Simulation summary

r2SCAN+rVV10 gives Ge<sub>4</sub>TeS<sub>3</sub> (Pmn2<sub>1</sub>) a magnetic moment of 0.00 μB/atom.
r2SCAN meta-GGA gives Os4Ir28Be16Ga16C (I4mm) (no spin) a formation energy of -0.42 eV/atom.
r2SCAN+rVV10 predicts that Ge<sub>2</sub>SiSe<sub>6</sub> (I-42d) has a shear modulus of 15 GPa and a Young's modulus of 38 GPa.
band alignment in G0W0 (on r2SCAN's bands) predicts that the (110) surface of Na2UTe2O10 (C2/m) has an ionisation energy by G0W0 at the most stable face of 8.51 eV and an electron affinity by G0W0 of 3.94 eV.
HSE06, as a correction to r2SCAN predicts that the (10-10) surface plane of Bi<sub>2</sub>Si<sub>3</sub>O<sub>9</sub> (P6<sub>3</sub>/m) (against: GaN) has an ionisation energy by HSE06 of 8.46 eV and an electron affinity by HSE06 of 3.19 eV.
r2SCAN meta-GGA gives the (001) surface plane of Mn<sub>3</sub>Co<sub>4</sub>Ga intermetallic (I4/mmm) an adsorption energy of O by r2SCAN of -1.219 eV.
r2SCAN meta-GGA gives the (10-12) surface plane of strontium manganese nitride (Sr<sub>3</sub>MnN<sub>3</sub>) (P6<sub>3</sub>/m) a work function of 2.29 eV.
r2SCAN meta-GGA predicts that rubidium tin oxide (RbSn<sub>4</sub>O<sub>8</sub>) (I4/m) has a density of 6.08 g/cm³, an energy above competing phases of 44 meV/atom, a cohesive energy of 4.59 eV/atom and a states at Fermi level of 0.09 per eV per atom.
r2SCAN+U predicts that Fe<sub>2</sub>Ge<sub>3</sub>O<sub>8</sub> (C2/m) has a formation energy of -1.77 eV/atom.
DFT (PBEsol) predicts that TiCuAl intermetallic (Imma) has a volume of 14.2 Å³/atom.
r2SCAN meta-GGA predicts that Ni<sub>4</sub>PdPt<sub>3</sub> intermetallic (P4mm) has a shear modulus of 93 GPa and a Young's modulus of 245 GPa.
r2SCAN+rVV10 predicts that Bi<sub>2</sub>TeSe<sub>2</sub> (R3m) has a density of 7.55 g/cm³, an energy above competing phases of 1 meV/atom and a cohesive energy of 2.99 eV/atom. As measured, Bi2TeSe2 (skippenite, R-3m) has a density of 7.94 g/cm³ (calculated from X-ray cell).
HSE06 hybrid DFT predicts that B-type Sc2O3 (C2/m) has a computed band gap of 5.23 eV. Experiment gives Sc2O3 (Ia-3) a band gap of 6.0 eV (approximate).
r2SCAN+U+rVV10 predicts that γ-FeO(OH) (Cmc2<sub>1</sub>) has a volume of 9.2 Å³/atom. As measured, FeO(OH) (Cmc21) has a volume of 9.32 Å³/atom (diffraction).
r2SCAN meta-GGA predicts that the (310) surface plane of CaZn<sub>11</sub> intermetallic (I4<sub>1</sub>/amd) has a surface energy of 1.08 J/m2.
r2SCAN meta-GGA gives Cu2MgSiSe3S (Pmn21) a density of 4.42 g/cm³, an energy above competing phases of 13 meV/atom and a cohesive energy of 3.78 eV/atom.
band alignment in G0W0 (on r2SCAN's bands) gives the (10-17) surface plane of lithium cadmium oxide (Li<sub>2</sub>Cd<sub>3</sub>O<sub>4</sub>) (R-3m) (against: water) a margin for making hydrogen at pH 7 by G0W0 of 0.39 eV, a margin for making oxygen at pH 7 by G0W0 of 0.45 eV and a limiting margin for splitting neutral water by G0W0 of 0.39 eV.
r2SCAN meta-GGA predicts that iron gallium silicide (Fe<sub>5</sub>Ga<sub>2</sub>Si) (P4/mmm) has a volume of 12.1 Å³/atom.
r2SCAN meta-GGA gives the (110) surface plane of Cd<sub>11</sub>V(CN<sub>2</sub>)<sub>12</sub> (C2/m) (remark: may be polar) a surface energy of 0.56 J/m2.
r2SCAN meta-GGA gives gallium aluminum nitride (Ga<sub>3</sub>AlN<sub>4</sub>) (Cm) a density of 5.43 g/cm³, an energy above competing phases of 4 meV/atom and a cohesive energy of 4.78 eV/atom.
r2SCAN meta-GGA gives ZrTaBe<sub>4</sub> intermetallic (P6/mmm) a formation energy of -0.23 eV/atom.
r2SCAN+rVV10 predicts that Ti<sub>4</sub>CN<sub>2</sub> (Cmcm) has a bulk modulus of 254 GPa.
r2SCAN+rVV10 gives Al2CS (R-3m) a volume of 15.3 Å³/atom.
r2SCAN+rVV10 predicts that Rb2SnAs2 (Ibam) has a density of 4.07 g/cm³, an energy above competing phases of -7 meV/atom and a cohesive energy of 2.80 eV/atom.
the Bethe-Salpeter equation (on r2SCAN's bands) gives strontium titanium tin oxide (Sr<sub>7</sub>Ti<sub>12</sub>SnO<sub>32</sub>) (Cm) a binding energy of the lowest singlet exciton by the Bethe-Salpeter equation of 0.660 eV and a height of the lowest singlet exciton above the lowest triplet of 63.3 meV.
r2SCAN meta-GGA predicts that TaVGeC (P-3m1) has a volume of 13.0 Å³/atom.
HSE06 hybrid DFT gives samarium mercury oxide (Sm<sub>2</sub>HgO<sub>4</sub>) (C2/m) a formation energy of -2.67 eV/atom.
r2SCAN meta-GGA predicts that the (001) surface of Fe4Al3Si (I4/mmm) has a surface energy of 2.20 J/m2.
HSE06 hybrid DFT gives terbium tin telluride (Tb<sub>2</sub>SnTe) (R-3m) (remark: 4f moments left out) a magnetic moment of 0.00 μB/atom.
r2SCAN meta-GGA predicts that tantalum gallium silicide (Ta<sub>4</sub>GaSi) (P4/mcc) has a surface energy of the lowest termination of the easiest face of 2.42 J/m².
vdW-DF3-opt2 predicts that ErAsSe (Pnma) (remark: 4f moments left out) has a magnetic moment of 0.00 μB/atom.
r2SCAN+rVV10 gives calcium niobium oxide (Ca<sub>2</sub>NbO<sub>4</sub>) (Pbca) (treated as non-magnetic) a density of 4.25 g/cm³, a cohesive energy of 6.33 eV/atom and a states at Fermi level of 0.656 per eV per atom.